First-principles data

Within HSE06@PBE, InGaN2 in P-4m2 (-2% biaxial strain in the (001) plane) is found to have a calculated smallest valence-to-conduction band gap at the same k-point of 1.178 eV. As measured, In0.5Ga0.5N (alloy, wurtzite, P63mc) has a band gap of 1.75 eV (film, 295 K, optical absorption).
Within HSE06@PBE, HfCl₄ (hafnium tetrachloride) in P2/c (uniaxial [001] strain of -2%) is found to have a calculated smallest valence-to-conduction band gap at the same k-point of 5.511 eV.
GaBN₂ in P3m1 (+0.8% (0001) biaxial strain) was studied in DFT-LDA, where its calculated smallest valence-to-conduction band gap at the same k-point equals 3.103 eV.
M'-yttrium tantalate (P = 5 GPa) was studied in PBE0@PBE, where its calculated smallest valence-to-conduction band gap at the same k-point equals 7.069 eV. When YTaO4 (C2/c) at ambient pressure is measured, the band gap is 5.0 eV (transmittance).
Within HSE06@PBE, Sn₂PtS₄Se₂ in P-3m1 is found to have a calculated smallest valence-to-conduction band gap at the same k-point of 1.835 eV.
Si₂GeN₄ in P2₁/m (uniaxial [100] strain of +1%) was studied in HSE06@PBE, where its calculated smallest valence-to-conduction band gap at the same k-point equals 5.532 eV.
ScLuO₃ in P3m1 (+3.6% (0001) biaxial strain) was studied in HSE, where its calculated smallest valence-to-conduction band gap at the same k-point equals 5.558 eV.
Zr₃Sn₃N₈ in R-3m was studied in HSE06@PBE, where its calculated smallest valence-to-conduction band gap at the same k-point equals 2.820 eV.
α-Zn3P2 in P42/nmc (+2% biaxial strain in the (100) plane, other dimensions held) was studied in PBE0@PBE, where its calculated smallest valence-to-conduction band gap at the same k-point equals 1.691 eV. In the lab, unstrained Zn3P2 (P42/nmc) shows a band gap of 1.5 eV (300 K, direct).
Within B3LYP, ordered Zn₀.₇₅Hg₀.₂₅S₀.₂₅Te₀.₇₅ in Pmm2 is found to have a calculated smallest valence-to-conduction band gap at the same k-point of 1.742 eV.
ordered Ga₀.₅Al₁.₅O₃ in Cm was studied in GGA-PBEsol, where its calculated smallest valence-to-conduction band gap at the same k-point equals 4.061 eV. In the lab, Ga0.5Al1.5O3 (alloy, R-3c) shows a band gap of 7.88 eV (film, XPS energy-loss onset).
Within GGA-PBE, GeBi3SbTe7 in P3m1 (+3% biaxial strain in the (0001) plane, other dimensions held) is found to have a calculated smallest valence-to-conduction band gap at the same k-point of 0.341 eV.
H4ScNF4 in I4/mcm was studied in PBE0, where its calculated smallest valence-to-conduction band gap at the same k-point equals 8.892 eV.
Within GW (G0W0@PBE), galena (lead sulphide) in Fm-3m is found to have a calculated smallest valence-to-conduction band gap at the same k-point of 0.624 eV. Experiment gives PbS (Fm-3m) a smallest direct gap of 0.41 eV (rocksalt, 300 K).
zinc-blende CdTe in F-43m (-1.2% biaxial strain in the (001) plane) was studied in GW (G0W0@LDA), where its calculated smallest valence-to-conduction band gap at the same k-point equals 1.149 eV. Measurements on unstrained CdTe (F-43m) find a band gap of 1.45 eV (298 K).
ordered Hf₀.₇₅Zr₀.₂₅S₂ in Pmm2 was studied in HSE06@PBE, where its calculated smallest valence-to-conduction band gap at the same k-point equals 1.763 eV.